SrCaLa$_4$In$_2$N$_2$ (I4/mmm) was studied in CHGNet 0.3.0 (machine-learned potential), where its volume equals 27.3 Å³/atom.
Within DFT (PBEsol), MgCuP (P4/nmm) is found to have a volume of 14.8 Å³/atom.
AlB$_2$ (P6/mmm) was studied in PET-OMat-S (machine-learned potential), where its volume equals 8.6 Å³/atom.
AlBN$_2$ (P$\bar{4}$m2) (+1% (001) biaxial strain) was studied in DFT (PBEsol), where its volume equals 8.1 Å³/atom.
SnSi$_3$ (C2/m) was studied in GFN1-xTB (tight binding), where its volume equals 24.0 Å³/atom.
MgSc$_2$O$_4$ (Imma) was studied in r2SCAN+D3(BJ)-ATM, where its volume equals 11.7 Å³/atom.
TiNbSe$_4$ (P2/m) (-1% (001) biaxial strain) was studied in vdW-DF3-opt2, where its volume equals 21.2 Å³/atom.
ScInAlN$_3$ (P3m1) (uniaxial strain ∥ [1$\bar{1}$00]: -1.5%) was studied in DFT (PBEsol), where its volume equals 10.6 Å³/atom.
B2 PdAl (Pm$\bar{3}$m) was studied in r2SCAN meta-GGA, where its volume equals 14.2 Å³/atom.
Within HSE06 hybrid DFT, Zr2InAl (P4/mmm) (-1% biaxial strain in the (100) plane) is found to have a volume of 20.3 Å³/atom.
Cd3Zn2STe4 (Cm) (-3.6% biaxial strain in the (010) plane) was studied in PET-MAD-S 1.6 (machine-learned potential), where its volume equals 29.1 Å³/atom.
RuPd$_2$NiGe$_2$ (P$\bar{4}$m2) (uniaxial strain ∥ [001]: +1.5%) was studied in r2SCAN+rVV10, where its volume equals 14.3 Å³/atom.
KNO$_2$ (Imm2) was studied in Hartree-Fock, where its volume equals 19.9 Å³/atom. In the lab, KNO2 (Cm) shows a volume of 18.41 Å³/atom (diffraction).
Within HSE06 hybrid DFT, Li$_3$SbSeS$_3$ (Cm) is found to have a volume of 22.6 Å³/atom.
LiSb$_3$O$_4$Cl$_2$ (Amm2) (+2% (100) biaxial strain) was studied in r2SCAN+rVV10, where its volume equals 16.8 Å³/atom.
Within r2SCAN+SOC, RhCo$_2$Al$_4$ (R$\bar{3}$m) is found to have a volume of 13.3 Å³/atom.
Sr$_2$BeAs$_2$ (Cmc2$_1$) was studied in HSEsol, where its volume equals 25.9 Å³/atom.
Within SevenNet-l3i5 (machine-learned potential), Ta$_3$Al (Cmcm) is found to have a volume of 17.6 Å³/atom.
Within AM05, Ta2GaC MAX phase (P63/mmc) (-2.4% biaxial strain in the (0001) plane) is found to have a volume of 13.6 Å³/atom.
Within PET-OMat-S (machine-learned potential), spinel CdIn$_2$O$_4$ (uniaxial strain ∥ [001]: +0.5%) is found to have a volume of 14.5 Å³/atom. As measured, unstrained CdIn2O4 (Fd-3m) has a volume of 13.75 Å³/atom (diffraction).
Within r2SCAN meta-GGA, Cu$_7$Te (Fm$\bar{3}$m) is found to have a volume of 13.1 Å³/atom.
Within GFN1-xTB (tight binding), GeSi2N4 (Fd-3m) (at 2.5 GPa) is found to have a volume of 9.4 Å³/atom.
Within HSE06 hybrid DFT, LiLaTiO4 (P4/nmm) is found to have a volume of 12.2 Å³/atom. As measured, it has a volume of 12.28 Å³/atom (diffraction).
Within SOGGA, cubic perovskite SrFeO$_3$ is found to have a volume of 10.9 Å³/atom.
Within HSE12s, PbCd$_3$S$_2$Te$_2$ (P3m1) is found to have a volume of 32.1 Å³/atom.
CrSBr (Pmmn) was studied in rVV10, where its volume equals 22.5 Å³/atom.
Within PET-OMat-S (machine-learned potential), CdCN$_2$ (R$\bar{3}$m) (uniaxial strain ∥ [1$\bar{1}$00]: +0.75%) is found to have a volume of 13.8 Å³/atom. Experiment gives unstrained CdCN2 (R-3m) a volume of 13.10 Å³/atom (diffraction).
Within PET-OMAD-S (machine-learned potential), Ba$_6$ZrSe$_8$ (Fm$\bar{3}$m) is found to have a volume of 35.7 Å³/atom.
ZnS (P6$_3$mc) was studied in DFT (PBEsol), where its volume equals 19.2 Å³/atom. When it is measured, the volume is 19.78 Å³/atom (16-layer polytype, diffraction).
Within optPBE-vdW, Zr4SnGe (Imma) is found to have a volume of 21.9 Å³/atom.
Co$_2$NiPt$_2$Cu (I4/mmm) was studied in r2SCAN meta-GGA, where its volume equals 12.6 Å³/atom.
Within rev-vdW-DF2, Ga3NPAs (P3m1) (at 10 GPa) is found to have a volume of 16.7 Å³/atom.